Computed values

We ran PBE+U on K2Fe3Ge5O14 (P-1) and found that its cell parameter a is 6.171 Å, its b-axis length is 7.116 Å and its c-axis length is 7.837 Å.
When rocksalt lead telluride is calculated with DFT (PBEsol), the volume is 33.4 Å³/atom. Experimentally, it has a volume of 33.36 Å³/atom (120 K, diffraction).
When W₂MoO₉ (Cmmm, #65) (-1% biaxial strain in the (010) plane) is calculated with DFT (PBE), the theoretical Eg^dir is 0.997 eV.
We ran PET-OMat-S (machine-learned potential) on Ti2TaAlC2 (P63/mmc) (-2.4% biaxial strain in the (0001) plane) and found that its E_strain is 19.33 meV atom⁻¹ and its direction-averaged in-plane stress σip (positive for tension) is -10.34 GPa.
When SnSSe (P2₁/m, #11) is calculated with optB88-vdW, the ΔHf is -0.38 eV per atom.
We ran PET-OMat-S (machine-learned potential) on InAuB₂C₂ (P3̄m1, #164) (remark: doubtful: it includes the strain energy of another functional's geometry) and found that its ΔHf is 0.43 eV per atom.
We ran DFT (r2SCAN) on Pb2CaMoO6 (Fm-3m) and found that its volume is 14.1 Å³/atom.
When tin monoxide (Pmn2₁, #31) (+1% uniaxial strain along [001]) is calculated with HSE06+D3(BJ), the theoretical Eg^dir is 2.599 eV. When unstrained SnO (P4/nmm) is measured, the smallest direct gap is 2.5 eV.
When an atomically thin sheet of ordered InTe₀.₅Se₀.₅ (+0.75% biaxial strain in its plane) is calculated with DFT (PBEsol), the E_strain is 0.674 meV atom⁻¹ and the average in-plane stress σ2D (+ tensile, − compressive) is 0.444 N/m.
We ran DFT (LDA) on zirconium silicate (I4₁md, #109) (remark: without LO-TO splitting) and found that its maximum zone-center phonon frequency (no LO-TO splitting) is 899 cm⁻¹. When ZrSiO4 (zircon, tetragonal, I41/amd) is measured, the highest zone-centre phonon is 1008 cm⁻¹ (Raman spectroscopy).
When ordered Hf₀.₁₂₅Ti₀.₈₇₅Si₀.₈₇₅Ge₀.₁₂₅ (Pm, #6) (at 4.5 GPa) is calculated with MS2, the density of states within about 0.4 eV of the Fermi energy is 0.348 states/eV per atom.
When a sheet of Tl2O (+3% biaxial strain in its plane) is calculated with HSE06@PBE, the theoretical bandgap is 1.67 eV.
We ran DFT (PBE) on BaPbF2Br2 (R-3m) (remark: doubtful) and found that its reciprocal of the direction-averaged inverse hole effective mass is 2.662 m_e.
We ran PET-MAD-S 1.6+D3(BJ) (machine-learned potential) on ordered AgInSe₀.₅Te₁.₅ (C2, #5) and found that its lowest zone-center optical phonon frequency (negative if imaginary) is 23.88 cm⁻¹.
We ran MACE-MPA-0 (machine-learned potential) on Cu₂Ag₅In₃ (Pm, #6) (+3% biaxial strain in the (001) plane) and found that its E_strain is 7.068 meV atom⁻¹ and its direction-averaged in-plane stress σip (positive for tension) is 1.884 GPa.
When Zr₂CN (P3̄m1, #164) is calculated with DFT (PBE) (remark: without LO-TO splitting), the maximum zone-center phonon frequency (no LO-TO splitting) is 666 cm⁻¹.
We ran DFT (LDA) on Bi4S3Te3 (C2/m) and found that its volume is 29.7 Å³/atom.
We ran DFT (PBE) on Co₆CrGe₆ (P6/mmm, #191) and found that its volume is 13.0 Å³/atom.
When CdZnGa4O8 (F-43m) (-3.6% biaxial strain in the (110) plane) is calculated with DFT (PBEsol) (remark: doubtful), the reciprocal of the direction-averaged inverse hole effective mass is 1.775 m_e.
When a sheet of CoCl2 (+3.6% biaxial strain in its plane) is calculated with hybrid DFT (HSE06), the VBM depth below vacuum is 8.37 eV.
When Hf₂TiN₃ (P3̄m1, #164) (-4.5% biaxial strain in the (0001) plane) is calculated with vdW-DF-cx, the density of states within about 0.2 eV of the Fermi energy is 0.313 states/eV per atom.
When ordered Ga₀.₃₇₅Al₀.₆₂₅N (P3m1, #156) (P3m1 order with 12% unlike pairs) is calculated with DFT (PBEsol), the ΔHf is -1.18 eV per atom.
We ran LAK on ordered Sn₀.₂₅Si₀.₇₅ (P4̄m2, #115) and found that its elastic tensor component C33 is 137.9 GPa and its elastic tensor component C44 is 66.91 GPa.
When Sn7SiC8 (P3m1) is calculated with optB88-vdW (remark: doubtful), the density of states within about 0.4 eV of the Fermi energy is 0.195 states/eV per atom.